Li₂PtO₂ (Immm) was studied in PET-OMat-S (machine-learned potential), where its mean lattice thermal conductivity at 300 K equals 11.59 W/(m K) and its mean lattice thermal conductivity at 300 K with a single isotope of each element equals 11.67 W/(m K).

In experiments on Al0.4Ga0.6N (alloy, P63mc), the thermal conductivity is 25 W/(m K) (300 K, 0.7 um thick HVPE film on sapphire, 3-omega). Within PET-OMat-S (machine-learned potential), Ga₃Al₂N₅ (R3m) is found to have a mean lattice thermal conductivity at 300 K of 108.8 W/(m K), a lattice thermal conductivity across the c axis at 300 K of 129.0 W/(m K) and a mean lattice thermal conductivity at 300 K with a single isotope of each element of 118.0 W/(m K).

As measured, GaP (F-43m) has a thermal conductivity of 110 W/(m K) (300 K). As measured, GaP (cubic, F-43m) has a thermal conductivity of 75.2 W/(m K) (298 K) and a thermal conductivity of 0.77 W/(cm K) (300 K). wurtzite GaP (P63mc) was studied in r2SCAN, where its mean lattice thermal conductivity at 300 K equals 115.4 W/(m K), its lattice thermal conductivity across the c axis at 300 K equals 117.5 W/(m K), its lattice thermal conductivity along the c axis at 300 K equals 111.2 W/(m K) and its mean lattice thermal conductivity at 300 K with a single isotope of each element equals 127.5 W/(m K).

Within PET-MAD-S 1.6 (machine-learned potential), LuSeF (P4/nmm) is found to have a mean lattice thermal conductivity at 300 K of 2.548 W/(m K), a lattice thermal conductivity across the c axis at 300 K of 3.252 W/(m K), a lattice thermal conductivity along the c axis at 300 K of 1.140 W/(m K) and a mean lattice thermal conductivity at 300 K with a single isotope of each element of 2.568 W/(m K).

Measurements on Se (P3121) find a thermal conductivity of 2.04 W/(m K) (300 K), a thermal conductivity of 1.31 W/(m K) (gray (trigonal), in the basal plane, 298 K) and a thermal conductivity of 4.52 W/(m K) (along c, 300 K, recommended value from a compilation of measurements). Within PET-OMat-S+D3(BJ) (machine-learned potential), t-Se is found to have a mean lattice thermal conductivity at 300 K of 2.831 W/(m K), a lattice thermal conductivity across the c axis at 300 K of 1.710 W/(m K), a lattice thermal conductivity along the c axis at 300 K of 5.073 W/(m K) and a mean lattice thermal conductivity at 300 K with a single isotope of each element of 2.881 W/(m K).

Within r2SCAN, TeO₃ (R3̄c) is found to have a mean lattice thermal conductivity at 300 K of 60.39 W/(m K), a lattice thermal conductivity across the c axis at 300 K of 51.39 W/(m K), a lattice thermal conductivity along the c axis at 300 K of 78.39 W/(m K) and a mean lattice thermal conductivity at 300 K with a single isotope of each element of 62.72 W/(m K).

Experiment gives GaN (P63mc) a thermal conductivity of 2 W/(cm K) (300 K), a thermal conductivity of 2 W/(cm K) (single crystal, 1e+18 carriers per cm³, in the basal plane, 298 K, n-type, laser flash) and a thermal conductivity of 200 W/(m K) (single crystal, 1e+18 carriers per cm³, along c, 298 K, n-type, laser flash). GaN was studied in PET-OMAD-S (machine-learned potential), where its mean lattice thermal conductivity at 300 K equals 209.5 W/(m K), its lattice thermal conductivity across the c axis at 300 K equals 212.4 W/(m K), its lattice thermal conductivity along the c axis at 300 K equals 203.7 W/(m K) and its mean lattice thermal conductivity at 300 K with a single isotope of each element equals 276.9 W/(m K).

Within PBEsol, BaCu2O2 (I41/amd) is found to have a mean lattice thermal conductivity at 300 K of 2.385 W/(m K), a lattice thermal conductivity across the c axis at 300 K of 2.572 W/(m K), a lattice thermal conductivity along the c axis at 300 K of 2.013 W/(m K) and a mean lattice thermal conductivity at 300 K with a single isotope of each element of 2.394 W/(m K).

Mg₂ScAl₃O₈ (R3̄m) was studied in PET-MAD-S 1.6 (machine-learned potential), where its mean lattice thermal conductivity at 300 K equals 25.59 W/(m K), its lattice thermal conductivity across the c axis at 300 K equals 22.02 W/(m K), its lattice thermal conductivity along the c axis at 300 K equals 32.72 W/(m K) and its mean lattice thermal conductivity at 300 K with a single isotope of each element equals 25.82 W/(m K).

Within r2SCAN, LiZrIrPb (F4̄3m) is found to have a mean lattice thermal conductivity at 300 K of 6.546 W/(m K) and a mean lattice thermal conductivity at 300 K with a single isotope of each element of 6.609 W/(m K).

InGaP₂ (P4̄m2) (4/4 superlattice) was studied in PBEsol, where its mean lattice thermal conductivity at 300 K equals 25.85 W/(m K), its lattice thermal conductivity across the c axis at 300 K equals 29.64 W/(m K), its lattice thermal conductivity along the c axis at 300 K equals 18.26 W/(m K) and its mean lattice thermal conductivity at 300 K with a single isotope of each element equals 26.47 W/(m K).

Within PET-MAD-S 1.6 (machine-learned potential), B3N2P (C222) (at 3 GPa) is found to have a mean lattice thermal conductivity at 300 K of 67.42 W/(m K) and a mean lattice thermal conductivity at 300 K with a single isotope of each element of 70.36 W/(m K).

Measurements on BP (F-43m) find a thermal conductivity of 350 W/(m K) (300 K). Within r2SCAN, cubic BP is found to have a mean lattice thermal conductivity at 300 K of 461.4 W/(m K) and a mean lattice thermal conductivity at 300 K with a single isotope of each element of 512.0 W/(m K).

chalcopyrite CuBS₂ was studied in PET-OMat-S (machine-learned potential), where its mean lattice thermal conductivity at 300 K equals 8.551 W/(m K), its lattice thermal conductivity across the c axis at 300 K equals 8.123 W/(m K), its lattice thermal conductivity along the c axis at 300 K equals 9.408 W/(m K) and its mean lattice thermal conductivity at 300 K with a single isotope of each element equals 8.674 W/(m K).

Cd₃Se₂S (Cmc2₁) was studied in r2SCAN, where its mean lattice thermal conductivity at 300 K equals 7.196 W/(m K) and its mean lattice thermal conductivity at 300 K with a single isotope of each element equals 7.367 W/(m K).

Ca2NCl (R-3m) was studied in PET-OMat-S+D3(BJ) (machine-learned potential), where its mean lattice thermal conductivity at 300 K equals 8.108 W/(m K), its lattice thermal conductivity across the c axis at 300 K equals 9.766 W/(m K), its lattice thermal conductivity along the c axis at 300 K equals 4.792 W/(m K) and its mean lattice thermal conductivity at 300 K with a single isotope of each element equals 8.485 W/(m K).